Task: estimate the rev-vdW-DF2 result for monoclinic PbGe₃S₄ (space group Pm) (remark: doubtful).
Answer: CBM effective mass 0.50 m0

Q: What does MACE-MPA-0 (machine-learned potential) give for cubic BZO (space group Pm3̄m)?
A: The volume per atom is 15 Å³ per atom.
When BaZrO3 (Pm-3m) is measured, the volume is 14.73 Å³/atom (diffraction).

Task: estimate the SevenNet-l3i5 (machine-learned potential) result for monoclinic NbVW₂ (space group P2/m) ([010] axis strained uniaxially by -2.4%).
Answer: E(ε) − E(0) 3.531 meV atom⁻¹ and uniaxial stress (+ tensile, − compressive) -2.788 GPa

Q: What does PBE give for orthorhombic ordered Ba₀.₅Sr₀.₅TiO₃ (space group Imm2)?
A: The volume per atom is 13 Å³ per atom.

Task: estimate the MS2 result for orthorhombic ordered AlP₀.₂₅As₀.₇₅ (space group Amm2).
Answer: CBM effective mass 0.31 m0

Task: estimate the PBE result for tetragonal Fe₂Co₂PdNi (space group P4/mmm).
Answer: density of states within about 0.2 eV of the Fermi energy 0.893 states/eV per atom, spin polarisation in the vicinity of the Fermi level -68.45 % and maximum site-projected spin moment 2.781 μB

Q: What does HSE06@PBE give for rhombohedral ordered LiTa₀.₅Nb₀.₅O₃ (space group R3) ((0001)-plane biaxial strain: +3%)?
A: The calculated minimum direct band gap is 5.947 eV.

Q: What does LDA give for In2Ga3P2As3 (space group Imm2) (at 1 GPa)?
A: The volume per atom is 23 Å³ per atom.

Q: What does GLLB-SC give for low quartz (silicon dioxide)?
A: The calculated bandgap is 9.8 eV.
Experiment gives it a band gap of 8.9 eV (hexagonal, direct).

Q: What does PET-OMat-S (machine-learned potential) give for CuInV2O6 (space group P4/mmm) (remark: without LO-TO splitting)?
A: The maximum zone-center phonon frequency (no LO-TO splitting) is 786 cm⁻¹.

Q: What does LDA give for rhombohedral ordered MgS₀.₆Se₀.₄ (space group R3m)?
A: The CBM effective mass is 0.21 m0.

Q: What does PBE+U give for Sr2TiMoO6 (space group P4/mmm)?
A: The calculated bandgap is 0.0 eV.

Q: What does PBEsol give for Sr2HfTiO6 (space group P4/mmm) (at 9 GPa)?
A: The volume per atom is 12 Å³ per atom.

Q: What does PBEsol give for lambda-manganese dioxide ((001)-plane biaxial strain: -1.5%)?
A: The magnetic moment per atom is 1.0 μ_B/atom.

Q: What does PBE give for orthorhombic lanthanum scandate ((001)-plane biaxial strain: +1.2%)?
A: The distance from La to its farthest first-shell neighbor is 2.936 Å and the lattice strain perpendicular to the (001) planes is -0.960 %.

Q: What does WC give for hexagonal Ni₃TlTe₃ (space group P6₃/m)?
A: The density of states within about 0.4 eV of the Fermi energy is 0.843 states/eV per atom.

Task: estimate the PBE result for orthorhombic ordered Al₀.₅In₀.₅As₀.₅Sb₀.₅ (space group Pmm2) (using the AlInPSb cell parameters).
Answer: lowest ω_opt(Γ) (< 0 if imaginary) 50.13 cm⁻¹

Task: estimate the PBEsol result for rhombohedral Pb₃VMnO₈ (space group R3m).
Answer: volume per atom 14 Å³ per atom

Q: What does PBEsol give for α-lithium nitride ((0001)-plane biaxial strain: +0.5%) (remark: doubtful)?
A: The CBM effective mass is 0.31 m0.

Q: What does PBEsol give for spinel CdGa2O4 (space group Fd-3m) (-1% biaxial strain in the (001) plane) (remark: without LO-TO splitting)?
A: The maximum zone-center phonon frequency (no LO-TO splitting) is 698 cm⁻¹.

Task: estimate the PBEsol result for KTaO3 (space group Pm-3m) (-1.5% uniaxial strain along [111]) (remark: doubtful).
Answer: hole conductivity effective mass (directional harmonic mean) 1.490 m0

Q: What does PBE give for ZnSiN2 (space group P3m1) (at 9 GPa)?
A: The lowest ω_opt(Γ) (< 0 if imaginary) is 158.3 cm⁻¹.

Task: estimate the PBEsol result for cubic K₃W₄O₁₂ (space group Im3̄m) (at 8 GPa).
Answer: volume per atom 12 Å³ per atom

Task: estimate the PBEsol result for cubic CsSnBr3 (space group Pm-3m) (+2.4% biaxial strain in the (001) plane, other dimensions held).
Answer: hole conductivity effective mass (directional harmonic mean) 0.053 m0 and direction-averaged in-plane stress σ_ip (positive for tension) 1.230 GPa